DFT results

CuPt-ordered GaAlAs2 by HSE06@PBE → calculated band gap 1.32 eV
TaN [P-62m], +0.75% biaxial strain in the (10-10) plane by LDA → density of states within about 0.2 eV of the Fermi level 0.103 states/eV per atom
tetragonal cesium sodium indium iodide Cs2NaInI6 [P4/mmm, tetragonal] by GGA-PBEsol → formation energy -1.21 eV/atom
orthorhombic ruthenium niobium oxide RuNbO4 [Cmmm, orthorhombic], -1.2% uniaxial strain along [010] by GGA-PBE → density of states within about 0.2 eV of the Fermi level 0.649 states/eV per atom
orthorhombic intermetallic MnCoPdNi [Pmm2, orthorhombic], +2% biaxial strain in the (010) plane, other dimensions held by GGA-PBEsol → mean distance to the nearest neighbour 2.489 Å, shortest distance from Mn to its first shell of neighbours 2.445 Å, longest distance from Mn to its first shell of neighbours 2.859 Å
tetragonal titanium tin sulfide TiSnS4 [I-4, tetragonal], +1.5% uniaxial strain along [001] by LDA (remark: doubtful) → static dielectric constant 13.8
ScVTe10, sheet, -1.6% biaxial strain in its plane by PET-OMat-S (machine-learned potential) → energy relative to the unstrained cell 4.224 meV/atom, mean in-plane stress, positive in tension -0.978 N/m
rhombohedral nickel hydride Ni2H [R-3m, rhombohedral], spins alternating (11-20) planes by GGA-PBE → volume 7.9 Å³/atom
tetragonal strontium cerium tin oxide Sr2CeSnO6 [P4/mmm, tetragonal], at 9 GPa by HSE06 → calculated band gap 4.63 eV
Ba2TiPbO6 [Amm2] by r²SCAN (remark: doubtful) → hole mass (harmonic mean over directions) 0.583 m_e
β1-PdZn, +2% uniaxial strain along [100], other dimensions held by GGA-PBEsol (remark: without LO-TO splitting) → highest zone-center phonon 204 cm-1
zinc-blende SiGe, -0.75% biaxial strain in the (001) plane by PBE0@PBE → calculated smallest direct gap 3.252 eV
rhombohedral ruthenium niobium nitride RuNbN2 [R-3m, rhombohedral], on the lattice of CrNbN2 by LDA (VWN) → density of states within about 0.2 eV of the Fermi level 0.379 states/eV per atom, mean Fermi velocity 5.570 10⁵ m/s
rutile-type SiO2 by MACE-MPA-0 (machine-learned potential) → volume 8.1 Å³/atom [expt.: volume = 7.75 Å³/atom (diffraction)]
shandite Co3Sn2S2 by GGA-PBE → volume 15.8 Å³/atom [expt.: volume = 15.54 Å³/atom (diffraction)]
trigonal SnPb2Si3Ge6 [P31m, trigonal], -0.8% biaxial strain in the (0001) plane by PET-OMat-S (machine-learned potential) → energy relative to the unstrained cell 1.067 meV/atom, mean in-plane stress, positive in tension -0.821 GPa